Calculated properties

Q: What does optB88-vdW give for RuOI2 (Immm)?
A: The DOS within ~0.2 eV of E_F is 0.514 states/eV per atom and the Fermi velocity averaged over the Fermi surface is 4.974 10⁵ m/s.

Task: estimate the PBEsol result for CuNiLaSi (P-6m2).
Answer: DOS within ~0.2 eV of E_F 0.723 states/eV per atom, G_Hill 38.81 GPa, Young's modulus (Voigt–Reuss–Hill average) 103.4 GPa, elastic stiffness coefficient c11 191.1 GPa, elastic stiffness coefficient c12 86.34 GPa and elastic stiffness coefficient c13 62.73 GPa

Task: estimate the MS-PBEl result for PbTe3 (P4/mmm) (keeping the SnTe3 lattice) (remark: doubtful).
Answer: DOS within ~0.2 eV of E_F 0.438 states/eV per atom and Fermi velocity averaged over the Fermi surface 10.32 10⁵ m/s

Task: estimate the r2SCAN result for nickel digermanide (NiGe2) (Fm-3m) (keeping the NiSi2 lattice).
Answer: DOS within ~0.2 eV of E_F 0.285 states/eV per atom, Fermi velocity averaged over the Fermi surface 8.341 10⁵ m/s, largest local magnetic moment (spin contribution) 0.000 μB, isotropically averaged Drude plasma energy 6.727 eV and direction-averaged ρλ 10.53 10⁻¹⁶ Ω m²

Task: estimate the HSEsol result for indium bismuthide (InBi) (P4/nmm) (+0.75% [100]/[001] shear strain).
Answer: DOS within ~0.2 eV of E_F 0.203 states/eV per atom, Fermi velocity averaged over the Fermi surface 7.443 10⁵ m/s, strain energy 0.173 meV atom⁻¹ and shear stress 0.253 GPa

Q: What does r2SCAN give for AlBNP (Pmm2) (-2% (010) biaxial strain)?
A: The DOS within ~0.2 eV of E_F is 0.147 states/eV per atom and the average in-plane stress (tensile positive) is -4.688 GPa.

Q: What does HSE06 give for AgNb2 (I4/mcm) (remark: doubtful: the average over energy may be far from the value at the Fermi level itself, and can even change the other way)?
A: The DOS within ~0.2 eV of E_F is 0.888 states/eV per atom.

Task: estimate the HSE06 result for Co2Al2Si (P-3m1) (+1% uniaxial strain along [0001]).
Answer: DOS within ~0.2 eV of E_F 0.421 states/eV per atom, strain energy 0.904 meV atom⁻¹ and uniaxial stress (tension positive) 2.405 GPa

Task: estimate the HISS result for AgHf2Ti (P4/mmm).
Answer: DOS within ~0.2 eV of E_F 0.426 states/eV per atom, Fermi velocity averaged over the Fermi surface 3.065 10⁵ m/s, G_Hill 64.49 GPa, Young's modulus (Voigt–Reuss–Hill average) 163.0 GPa, elastic stiffness coefficient c11 210.5 GPa and elastic stiffness coefficient c12 43.57 GPa

Task: estimate the PBEsol result for SnAlMg4 (P4/mmm).
Answer: DOS within ~0.2 eV of E_F 0.339 states/eV per atom, G_Hill 23.57 GPa, Young's modulus (Voigt–Reuss–Hill average) 59.63 GPa, elastic stiffness coefficient c11 72.72 GPa, elastic stiffness coefficient c12 22.48 GPa and elastic stiffness coefficient c13 30.55 GPa

Q: What does HSE06 give for Pb2TeSe6 (C2/m) (remark: doubtful)?
A: The DOS within ~0.2 eV of E_F is 0.077 states/eV per atom.

Q: What does r2SCAN give for Sn2Ir4Cu3 (P-3m1)?
A: The DOS within ~0.2 eV of E_F is 0.546 states/eV per atom.

Q: What does optPBE-vdW give for Si2CGe (Pmm2) (uniaxially strained by -2.25% along [010])?
A: The DOS within ~0.2 eV of E_F is 0.070 states/eV per atom and the uniaxial stress (tension positive) is -4.304 GPa.

Q: What does r2SCAN give for SnPtMg2 (P6_3/mmc)?
A: The DOS within ~0.2 eV of E_F is 0.196 states/eV per atom.

Q: What does HSE12s give for ordered Ta0.5Nb0.5SiC2 (P3m1)?
A: The DOS within ~0.2 eV of E_F is 0.304 states/eV per atom, the G_Hill is 106.6 GPa, the Young's modulus (Voigt–Reuss–Hill average) is 275.0 GPa, the elastic stiffness coefficient c11 is 417.2 GPa, the elastic stiffness coefficient c12 is 123.7 GPa and the elastic stiffness coefficient c13 is 113.1 GPa.

Q: What does r²SCAN+SOC give for MnNbTe4 (P2/m)?
A: The DOS within ~0.2 eV of E_F is 0.394 states/eV per atom, the largest local magnetic moment (spin contribution) is 3.830 μB and the maximum magnitude of the site-projected orbital moment is 0.044 μB.

Task: estimate the r2SCAN result for ErMn2Si2 (I4/mmm).
Answer: DOS within ~0.2 eV of E_F 1.319 states/eV per atom, spin polarisation of the electronic states near the Fermi level -73.50 % and largest local magnetic moment (spin contribution) 2.644 μB
In experiments on it, the ordered moment is 8.9 μB (for Er, 1.8 K, neutron powder diffraction).

Q: What does N12 give for NiInF6 (R-3) (uniaxially strained by -1.5% along [0001])?
A: The DOS within ~0.2 eV of E_F is 0.517 states/eV per atom, the spin polarisation of the electronic states near the Fermi level is 100 % and the largest local magnetic moment (spin contribution) is 0.790 μB.

Q: What does r²SCAN+SOC give for Cr2SrC2 (I4/mmm)?
A: The DOS within ~0.2 eV of E_F is 0.469 states/eV per atom, the largest local magnetic moment (spin contribution) is 2.073 μB and the maximum magnitude of the site-projected orbital moment is 0.004 μB.

Task: estimate the SCAN result for Cu4PtHf (F-43m).
Answer: DOS within ~0.2 eV of E_F 0.390 states/eV per atom

Task: estimate the PBEsol result for Nb6RuSn (Pm-3).
Answer: DOS within ~0.2 eV of E_F 0.877 states/eV per atom, G_Hill 83.62 GPa, Young's modulus (Voigt–Reuss–Hill average) 220.0 GPa, elastic stiffness coefficient c11 360.9 GPa, elastic stiffness coefficient c12 117.5 GPa and elastic stiffness coefficient c44 64.79 GPa

Q: What does MS1 give for Sr2BaIn (P4mm)?
A: The DOS within ~0.2 eV of E_F is 0.711 states/eV per atom and the Fermi velocity averaged over the Fermi surface is 3.418 10⁵ m/s.

Q: What does HSE06 give for AuBa2 (P-3m1) (+1.5% [11-20]/[0001] shear strain)?
A: The DOS within ~0.2 eV of E_F is 0.694 states/eV per atom, the Fermi velocity averaged over the Fermi surface is 4.911 10⁵ m/s, the strain energy is 0.154 meV atom⁻¹ and the shear stress is 0.063 GPa.

Q: What does r²SCAN+rVV10 give for CuS (F-43m)?
A: The DOS within ~0.2 eV of E_F is 0.787 states/eV per atom and the Fermi velocity averaged over the Fermi surface is 5.111 10⁵ m/s.

Task: estimate the MS2 result for Cu2LiGe (Fm-3m).
Answer: DOS within ~0.2 eV of E_F 0.227 states/eV per atom and Fermi velocity averaged over the Fermi surface 11.01 10⁵ m/s

Task: estimate the LDA result for PdTi5 (Cmmm).
Answer: DOS within ~0.2 eV of E_F 1.376 states/eV per atom

Task: estimate the optB88-vdW result for Nb2TaN3 (Amm2).
Answer: DOS within ~0.2 eV of E_F 0.090 states/eV per atom

Task: estimate the LAK result for SrCaN4 (C2) (+2% uniaxial strain along [010]).
Answer: DOS within ~0.2 eV of E_F 0.442 states/eV per atom

Task: estimate the WC result for CoFeMn2Ba2P4 (C222).
Answer: DOS within ~0.2 eV of E_F 0.700 states/eV per atom

Q: What does r2SCAN give for PdEuGe3 (I4mm) (keeping the EuNiGe3 lattice)?
A: The DOS within ~0.2 eV of E_F is 0.458 states/eV per atom, the spin polarisation of the electronic states near the Fermi level is 29.95 % and the largest local magnetic moment (spin contribution) is 6.807 μB.

Q: What does r²SCAN+rVV10 give for NiPt7 (Fm-3m) (+1% (001) biaxial strain)?
A: The DOS within ~0.2 eV of E_F is 1.393 states/eV per atom, the spin polarisation of the electronic states near the Fermi level is -30.98 %, the largest local magnetic moment (spin contribution) is 1.132 μB, the strain energy is 2.513 meV atom⁻¹ and the average in-plane stress (tensile positive) is 2.692 GPa.

Task: estimate the r2SCAN result for AlAg6Cd (P4/mmm).
Answer: DOS within ~0.2 eV of E_F 0.264 states/eV per atom